r²SCAN predicts that OsBa₂KO₆ (space group #14) has a V/N of 16.2 A^3/atom.
r²SCAN predicts that NH₄NiBr₃ (space group #140) has a V/N of 15.0 A^3/atom.
r²SCAN predicts that U₂BiN₂ (space group #139) has a V/N of 19.5 A^3/atom. Measurements on it find a volume of 19.37 Å³/atom (diffraction).
HSE06+D3 predicts that LiNbSe2 (space group P63/mmc) has a V/N of 16.7 A^3/atom.